Computed values

HSE06@PBE gives Ga$_5$AlP$_6$ (space group P3m1, No. 156) (biaxially strained by +0.5% in the (0001) plane) a calculated bandgap energy of 2.05 eV.

DFT-LDA gives MnFePtPd (space group Pmmm, No. 47) (remark: not the ground state) an enthalpy of formation of 0.00 eV/atom.

r2SCAN+rVV10 predicts that MoReTe$_4$ (space group P$\bar{6}$m2, No. 187) (external pressure of 2 GPa) has an electronic density of states near the Fermi level (within about 0.2 eV) of 0.317 states/eV per atom, a spin polarization near E$_F$ of 82.15 % and a maximum site-projected spin moment of 1.036 μ_B.

SCAN predicts that a two-dimensional structure of GeBi$_2$Te$_4$ (ε = +2% along the shortest lattice translation, zero transverse strain) has an effective mass of electrons of 0.09 m0.

DFT (PBEsol) predicts that δ′-niobium nitride (biaxially strained by -1% in the (10$\bar{1}$0) plane) has a cell volume per atom of 10.3 A^3/atom. As measured, unstrained NbN (P63/mmc) has a volume of 10.55 Å³/atom (diffraction).

DFT (PBE) gives NdFeB3C (space group Pbam) a cell volume per atom of 10.0 A^3/atom.

PET-OMat-S (machine-learned potential) gives gallium-II (space group I$\bar{4}$3d, No. 220) (+0.8% uniaxial strain parallel to [111]) a cell volume per atom of 18.9 A^3/atom. Experimentally, unstrained Ga (Cmcm) has a volume of 18.63 Å³/atom (220 K, diffraction).

PW91 predicts that beta-magnesium arsenide has a cell volume per atom of 22.0 A^3/atom. As measured, Mg3As2 (Pn-3m) has a volume of 22.70 Å³/atom (diffraction).